Calculated properties

rhombohedral CdHgS2 in No. 160, (11-20) facet, 8.3 Å thick film / PBEsol / ionization potential 5.76 eV
monoclinic BiSbSeTe2 in No. 12, two-dimensional structure, 3 monolayers / LDA / ionization potential 5.12 eV
Li2Te, (111) film, about 11 Å thick, with Na for the outermost Li / HSE03 / ionization potential 3.16 eV
SnSiO4 in C2221, (110) surface, 15.3 Å film / LDA / ionization potential 8.78 eV
alpha-cristobalite SiO2 in P43212, (001) surface, 7.0 Å film / PBE / ionization potential 8.12 eV [expt.: SiO2 (amorphous): ionisation energy 9.4 eV]
tetragonal ScAlN2 in No. 123, (110) facet, 12.8 Å thick film / HSE06 / ionization potential 4.17 eV
rhombohedral Al2PAs in No. 160, (11-20) facet, 5.9 Å thick film / PBEsol+D3(BJ) / ionization potential 5.37 eV
α-GeSe in Pnma, sheet, 2 layers / HSE06 / ionization potential 4.85 eV [expt.: GeSe (orthorhombic (GeS-type, Pnma)): ionisation energy 5.47 eV (photoemission)]
Bi2Sb2Se3Te3, two-dimensional structure / PBEsol (remark: doubtful) / ionization potential 5.63 eV
orthorhombic Cd5S4Se in No. 44, (100) facet, 6.2 Å thick film / r2SCAN / ionization potential 6.04 eV
trigonal MgCdZn2S4 in No. 156, (11-20) facet, 3.9 Å thick film / HSE06@PBE / ionization potential 7.08 eV
AuInSe2, two-dimensional structure / PBE (remark: doubtful) / ionization potential 4.64 eV